Calculated properties

Q: What does PBE give for a 2D slab of CdSb2SnS6?
A: The E_vac − E_CBM is 4.79 eV.

In the lab, unstrained AgAlSe2 (I-42d) shows a band gap of 2.55 eV.
Q: What does HSE06@PBE give for chalcopyrite AgAlSe2 in I-42d (+3% biaxial strain in the (110) plane)?
A: The calculated minimum direct energy gap is 2.001 eV.

Task: estimate the PBE result for Ba4OBr6 in P63mc, hexagonal.
Answer: V/N 35.1 Å^3/atom

Task: estimate the PBEsol result for a 2D slab of TaZrMoS6 (remark: doubtful).
Answer: work function Φ 5.48 eV